Computed values

[r²SCAN] wolframite-type InTaO4(010) slab: ionisation energy = 7.31 eV
[r2SCAN+rVV10] Ca3TeSe2(001) slab (Immm): ionisation energy = 4.68 eV
[r²SCAN] PbIn2O5(110) slab (Cmcm): ionisation energy = 6.64 eV
[r²SCAN] TbVO4 (I41/amd), (100) surface (remark: 4f levels left out): ionisation energy = 7.57 eV
[r2SCAN+rVV10] AlOF(101) slab (Pnma): ionisation energy = 9.39 eV
[r2SCAN+rVV10] CaGa2O4(10-1) slab (P2_1): ionisation energy = 6.78 eV
[r2SCAN+rVV10] AuSeO3(010) slab (P-1): ionisation energy = 6.23 eV
[r²SCAN] Ag2ZnSiO4(010) slab (Pc): ionisation energy = 5.69 eV
[r²SCAN] PrGeO(0001) slab (R-3m) (remark: 4f levels left out): ionisation energy = 2.93 eV
[r²SCAN] KTbTe4 (P4/nbm), (001) surface (remark: 4f levels left out): ionisation energy = 1.60 eV
[r2SCAN+rVV10] La2MgZrO6 (P21/c), (112) surface: ionisation energy = 6.06 eV
[r²SCAN] Gd3SbO3(100) slab (C2/m): ionisation energy = 2.41 eV
[r²SCAN] rock-salt CaS (Fm-3m), (100) surface: ionisation energy = 5.07 eV
[r2SCAN+rVV10] ZnSnAsP(010) slab (Cc): ionisation energy = 5.22 eV
[r2SCAN+rVV10] NdBrF2(001) slab (P2_1/m) (remark: 4f levels left out): ionisation energy = 7.86 eV
[r²SCAN] cubic antiperovskite Ca3PN(110) slab: ionisation energy = 1.96 eV
[r²SCAN] Mg3SnO(211) slab (Pm-3m): ionisation energy = 3.48 eV
[r²SCAN] SrCrReO6(0001) slab (P312): ionisation energy = 3.06 eV
[r2SCAN+rVV10] Mg2PN3(100) slab (Cmc2_1): ionisation energy = 3.80 eV
[r²SCAN] Hg3SeS2(010) slab (Cc): ionisation energy = 5.65 eV
[r²SCAN] In2Ge2O7(110) slab (Fd-3m): ionisation energy = 6.80 eV
[r²SCAN] LuAuS2(10-10) slab (P6_3/mmc): ionisation energy = 6.01 eV
[r²SCAN] Y2ZrO5(001) slab (Pnma): ionisation energy = 6.60 eV
[r2SCAN+rVV10] Ca3Al2P4(10-1) slab (C2/c): ionisation energy = 4.36 eV
[r²SCAN] HfSi2O6(110) slab (C2/c): ionisation energy = 7.21 eV
[r²SCAN] Na3Sr2SbO6(103) slab (Fddd): ionisation energy = 4.13 eV
[r2SCAN+rVV10] Rb2HgSnTe4(110) slab (I-42m): ionisation energy = 3.40 eV
[r2SCAN+rVV10] In3AlSb4 (P-43m), (100) surface: ionisation energy = 4.41 eV
[r²SCAN] Cu2InGaO4(10-10) slab (P-3m1): ionisation energy = 5.00 eV
[r²SCAN] rock-salt PmN(100) slab (remark: 4f levels left out): ionisation energy = 3.15 eV
[r2SCAN+rVV10] orthorhombic ZnSiN2(110) slab (Pna2_1): ionisation energy = 5.07 eV
[r²SCAN] rutile TiO2(110) slab: ionisation energy = 7.61 eV; vs measured: ionisation energy = 8 eV ((110) face)